CsCl-type TlBr (space group Pm-3m) by optB86b-vdW -> volume 31.1 Å³ per atom [experimental value: volume 31.52 Å³/atom (diffraction)]
Ni2AlSb (space group Pmn21) by DFT (PBE) -> volume 15.0 Å³ per atom
TiMoN2 (space group P-3m1) by DFT-LDA -> volume 9.5 Å³ per atom
GaB7N4P4 (space group Pmm2) by rev-vdW-DF2 -> volume 12.7 Å³ per atom
Ta3V4ReO20 (space group Pm) by PBE+U -> volume 16.9 Å³ per atom
Au3AsS3 (space group R3c) by PET-MAD-S 1.6 (machine-learned potential) -> volume 22.2 Å³ per atom
cadmium tin arsenide (space group R3m) by DFT-LDA -> volume 27.4 Å³ per atom
copper by DFT (PBEsol) -> volume 11.2 Å³ per atom [experimental value: volume 11.81 Å³/atom (diffraction)]
Si3Ge5 (space group Cm), +1% biaxial strain in the (001) plane by GFN1-xTB (tight binding) -> volume 23.6 Å³ per atom
Sc2GeSiO7 (space group Cm) by DFT (r2SCAN) -> volume 12.0 Å³ per atom
InAl2P3 (space group P3m1), under 2 GPa by DFT (PBE) -> volume 22.0 Å³ per atom
BaSiO2S (space group P4/mmm) by PBE+D3 -> volume 14.7 Å³ per atom